tetragonal HfZrBi (I4mm, tetragonal) | MACE-MPA-0 (machine-learned potential) | lowest optical phonon frequency at Γ (imaginary shown as negative) 96.10 1/cm
tetragonal Pd₄Ag₅ (I4/mmm, tetragonal) | MS-PBEl (remark: doubtful: the average over energy may be far from the value at the Fermi level itself, and can even change the other way) | D(E) averaged from about 0.4 eV below to about 0.4 eV above E_F 0.613 states/eV per atom
tetragonal Ta₂Co (I4/mcm, tetragonal), Li_Co center, 1 in 8 | DFT (r2SCAN) | cell length a 6.095 Å | c lattice constant 4.959 Å | ⟨d_NN⟩ (dopant site, 10-fold coordination) 2.608 Å | volumetric strain based on volume per atom 0.345 %
monoclinic LaSc₂Rh₉ (C2/m, monoclinic), Co_Rh center (12-fold site), 1 in 27 | DFT (PBEsol) | cell length a 8.914 Å | lattice constant b 5.177 Å | c lattice constant 9.018 Å | ⟨d_NN⟩ (dopant site, 12-fold coordination) 2.783 Å | volumetric strain based on volume per atom -0.533 %
cubic Y₄PtGa₁₂ (Im-3m, cubic), Ge_Ga center (9-fold site), 1 in 24 | DFT (r2SCAN) | cell length a 8.578 Å | ⟨d_NN⟩ (dopant site, 9-fold coordination) 2.872 Å | volumetric strain based on volume per atom 0.236 %
tetragonal MgHfBi(100) (P4/nmm, tetragonal), 10.8 Å film | vdW-DF3-opt1 | D(E) averaged from about 0.2 eV below to about 0.2 eV above E_F 0.489 states/eV per atom
rhombohedral CrMoF₆ (R-3, rhombohedral), V_Mo⁰ center, 32-atom cell | r2SCANh | calculated largest E_g near the Fermi energy 1.147 eV | calculated energy of the lowest unoccupied state relative to the highest occupied state 0.657 eV | total spin magnetic moment of the cell 18 Bohr magnetons | maximum atom-resolved spin moment 2.915 Bohr magnetons
NbMo2Al8, (100) film, about 14 Å thick (on the ordered crystal's own axes), with Co for the outermost Al | hybrid DFT (HSE06) | D(E) averaged from about 0.2 eV below to about 0.2 eV above E_F 0.269 states/eV per atom | degree of spin polarisation around E_F 35.82 % | maximum atom-resolved spin moment 1.750 Bohr magnetons
L21 FeCo₂Ga, Pt_Ga center, 1 in 8 | r2SCAN+rVV10 | D(E) averaged from about 0.4 eV below to about 0.4 eV above E_F 0.459 states/eV per atom | degree of spin polarisation around E_F -25.20 % | total spin magnetic moment of the cell 44.33 Bohr magnetons | maximum atom-resolved spin moment 3.004 Bohr magnetons
BaO (F-43m) | DFT (LDA) | polycrystalline P-wave velocity 3.690 km s⁻¹ | polycrystalline transverse sound velocity 1.330 km s⁻¹ | θ_D from elastic constants 155.1 K [experiment: BaO (rock salt, Fm-3m): longitudinal speed of sound 4.528 km/s (296 K, adiabatic, Hill average of single-crystal constants, ultrasonic pulse), transverse speed of sound 2.43 km/s (298 K, adiabatic, Hill average of single-crystal constants, ultrasonic pulse), Debye temperature 296.4 K (280 K, from elastic constants, Hill average of single-crystal constants)]
La2Pd2Cu (C2/m), Ag substituting for Cu, 1 in 6 | PET-OMat-S (machine-learned potential) | substitution energy E_sub -0.20 eV
monoclinic YClBr₂ (C2/m, monoclinic) | HLE17 | harmonic mean of the directional hole effective masses 1.980 m_e
triclinic Ca₃Ag₄Al₇ (P-1, triclinic), V_Ca⁰ center (17-fold site), 28-atom cell | r2SCAN+D3(BJ) | D(E) averaged from about 0.4 eV below to about 0.4 eV above E_F 0.344 states/eV per atom
monoclinic Hf₂NiSi₂ (C2/m, monoclinic) | hybrid DFT (HSE06) (remark: doubtful: the average over energy may be far from the value at the Fermi level itself, and can even change the other way) | D(E) averaged from about 0.4 eV below to about 0.4 eV above E_F 0.364 states/eV per atom
rhombohedral RbK₄CuSb₂(10-10) (R-3m, rhombohedral), 8.5 Å film | DFT (LDA) (remark: doubtful: it includes the strain energy of another functional's geometry) | surface energy 0.52 J/m²
La₃Ni₃Ge₂, slab model of the (001) surface, about 8 Å thick (on the ordered crystal's own axes) | BLYP | D(E) averaged from about 0.2 eV below to about 0.2 eV above E_F 0.966 states/eV per atom
Y2C, (001) film, about 8 Å thick | DFT (PBEsol) | calculated VBM–CBM gap 0.00 eV
monoclinic Hf₇ZrFe₂Ni₂As₄ (Cm, monoclinic) | PET-OMat-S (machine-learned potential) | G_VRH 69.58 GPa | Hill Young's modulus E_H 179.6 GPa | maximum zone-centre vibrational frequency of the computational cell 270.6 1/cm | mixing energy relative to Zr₄FeNiAs₂ and Hf₄FeNiAs₂ in the Pm structure 3.437 meV/atom | ν (Hill average) 0.290 | polycrystalline P-wave velocity 4.596 km s⁻¹
Tl2HgSnTe4 (I-42m), (100) surface, 16.8 Å film | r2SCAN+rVV10 | electron affinity 4.59 eV
BaPt2Zn4 (P42/mnm) | DFT (PBEsol) | formation energy -0.51 eV atom⁻¹
In3Ga3P5As (Pm), neutral As-on-Ga antisite (site 2 of 3), 24-atom cell | TPSS | total spin magnetic moment of the cell 0.001 Bohr magnetons | maximum atom-resolved spin moment 0.000 Bohr magnetons
RbTl2NbSe4 (I-42m) | HLE16 | median optical transition energy E_med 4.808 eV
rhombohedral ordered Mg₀.₄Cd₀.₆Te(11-20) (R3m, rhombohedral), 4.6 Å film | PBEsol+D3 | calculated minimum direct band gap 2.551 eV [experiment: Mg0.4Cd0.6Te (alloy, F-43m): band gap 2.35 eV (film, 5 K)]
monoclinic Sc₆Te₃SeS₂(010) (C2/m, monoclinic), 11.6 Å film | r2SCAN+SOC | calculated VBM–CBM gap 0.00 eV
tetragonal Hf₃Zn₂In (P4/mmm, tetragonal) | PET-OMat-S (machine-learned potential) (remark: without LO-TO splitting) | top zone-centre optical mode 177 1/cm
rhombohedral Sr₂AuN(11-20) (R-3m, rhombohedral), 5.7 Å film | HISS | calculated VBM–CBM gap 0.45 eV
triclinic ordered Zn₀.₂₅Cd₀.₇₅Te (P1, triclinic) | evGW0@r2SCAN | calculated VBM–CBM gap 1.81 eV
orthorhombic Ni₂VP₃(010) (Pmc2₁, orthorhombic), 8.6 Å film | DFT (PBEsol) | surface energy 2.13 J/m²
monoclinic Hf₃ZrS₂Se₆ (Pm, monoclinic), two-dimensional structure, 2 layers | mTASK | ionization potential 6.07 eV
tetragonal ordered Ni₃In₀.₅Al₀.₅ (P4/mmm, tetragonal) | SevenNet-l3i5 (machine-learned potential) | mean atomic volume 12.2 Å^3/atom
monoclinic Mg₃La₄Co₂(110) (P2/m, monoclinic), 13.2 Å film | hybrid DFT (HSE06) (remark: doubtful: it includes the strain energy of another functional's geometry) | surface energy 0.81 J/m²
monoclinic silver(I) tricyanomethanide (Cm, monoclinic), Se_C center (site 3 of 3), 1 in 16 | r2SCAN+D3(BJ) | substitution energy E_sub 2.05 eV